Within MACE-MPA-0 (machine-learned potential), TaMn4Al8 (I4/mmm) is found to have a G_H of 74.68 GPa, an isotropic Young's modulus in the Voigt–Reuss–Hill (VRH) scheme of 182.6 GPa, a stiffness matrix element C11 of 255.5 GPa, a stiffness matrix element C12 of 42.44 GPa, a stiffness matrix element C13 of 51.55 GPa and a stiffness matrix element C33 of 191.7 GPa.
Within Stillinger-Weber (force field), ordered HgS0.5Se0.5 (P3m1) is found to have a G_H of 21.30 GPa, an isotropic Young's modulus in the Voigt–Reuss–Hill (VRH) scheme of 57.09 GPa, a stiffness matrix element C11 of 89.77 GPa, a stiffness matrix element C12 of 46.86 GPa, a stiffness matrix element C13 of 42.14 GPa and a stiffness matrix element C33 of 93.58 GPa.
Within MACE-MPA-0 (machine-learned potential), gold is found to have a G_H of 19.48 GPa, an isotropic Young's modulus in the Voigt–Reuss–Hill (VRH) scheme of 55.75 GPa, a stiffness matrix element C11 of 151.0 GPa, a stiffness matrix element C12 of 127.2 GPa and a stiffness matrix element C44 of 27.16 GPa. As measured, Au (Fm-3m) has a shear modulus of 27 GPa (polycrystal, pure, annealed), a Young's modulus of 77 GPa (293 K), a C11 of 186 GPa (single crystal, 298 K, adiabatic), a C12 of 161 GPa and a C44 of 42 GPa (cubic, single crystal, 296.5 K).
Within PET-OMat-S (machine-learned potential), AgCoPdSn (Pm) is found to have a G_H of 24.72 GPa, an isotropic Young's modulus in the Voigt–Reuss–Hill (VRH) scheme of 68.82 GPa, a ν_VRH of 0.392, a longitudinal wave velocity of the polycrystalline aggregate of 3.743 km/s, a transverse acoustic velocity v_T in polycrystalline form of 1.577 km/s and a Debye temperature from elastic wave velocities of 209.1 K.
Within PET-OMAD-S (machine-learned potential), ScBN2 (P4/mmm) is found to have a G_H of 166.5 GPa, an isotropic Young's modulus in the Voigt–Reuss–Hill (VRH) scheme of 403.5 GPa, a stiffness matrix element C11 of 541.7 GPa, a stiffness matrix element C12 of 20.49 GPa, a stiffness matrix element C13 of 140.1 GPa and a stiffness matrix element C33 of 414.0 GPa.
Within PET-OMat-S (machine-learned potential), Co2PtNi (Pmmm) is found to have a G_H of 94.57 GPa, an isotropic Young's modulus in the Voigt–Reuss–Hill (VRH) scheme of 241.5 GPa, a ν_VRH of 0.277, a longitudinal wave velocity of the polycrystalline aggregate of 4.924 km/s, a transverse acoustic velocity v_T in polycrystalline form of 2.736 km/s and a Debye temperature from elastic wave velocities of 393.9 K.
CuAu-ordered In0.5Ga0.5Sb was studied in MACE-MPA-0 (machine-learned potential), where its G_H equals 21.03 GPa, its isotropic Young's modulus in the Voigt–Reuss–Hill (VRH) scheme equals 54.60 GPa, its stiffness matrix element C11 equals 78.93 GPa, its stiffness matrix element C12 equals 18.05 GPa, its stiffness matrix element C13 equals 37.15 GPa and its stiffness matrix element C33 equals 63.53 GPa.
Within PET-OMAD-S (machine-learned potential), Cd4Zn2S5Te (P3m1) is found to have a G_H of 18.70 GPa, an isotropic Young's modulus in the Voigt–Reuss–Hill (VRH) scheme of 50.77 GPa, a stiffness matrix element C11 of 88.70 GPa, a stiffness matrix element C12 of 45.42 GPa, a stiffness matrix element C13 of 41.24 GPa and a stiffness matrix element C33 of 100.9 GPa.
Within MACE-MPA-0 (machine-learned potential), Ir6TaGeSi (P-6) is found to have a G_H of 42.52 GPa, an isotropic Young's modulus in the Voigt–Reuss–Hill (VRH) scheme of 121.8 GPa, a stiffness matrix element C11 of 357.4 GPa, a stiffness matrix element C12 of 324.4 GPa, a stiffness matrix element C13 of 225.2 GPa and a stiffness matrix element C33 of 421.6 GPa.
BaSrZr2O6 (Fm-3m) was studied in GGA-PBEsol, where its G_H equals 97.03 GPa, its isotropic Young's modulus in the Voigt–Reuss–Hill (VRH) scheme equals 243.1 GPa, its stiffness matrix element C11 equals 332.2 GPa, its stiffness matrix element C12 equals 79.63 GPa and its stiffness matrix element C44 equals 81.26 GPa.
Within MACE-MPA-0 (machine-learned potential), ZrWTe8 (P422) is found to have a G_H of 25.77 GPa, an isotropic Young's modulus in the Voigt–Reuss–Hill (VRH) scheme of 62.97 GPa, a stiffness matrix element C11 of 77.84 GPa, a stiffness matrix element C12 of 22.92 GPa, a stiffness matrix element C13 of 9.96 GPa and a stiffness matrix element C33 of 98.62 GPa.
W2MoGeSi5 (Cm) was studied in PET-OMAD-S (machine-learned potential), where its G_H equals 160.6 GPa, its isotropic Young's modulus in the Voigt–Reuss–Hill (VRH) scheme equals 382.5 GPa, its ν_VRH equals 0.191, its longitudinal wave velocity of the polycrystalline aggregate equals 6.767 km/s, its transverse acoustic velocity v_T in polycrystalline form equals 4.182 km/s and its Debye temperature from elastic wave velocities equals 575.3 K.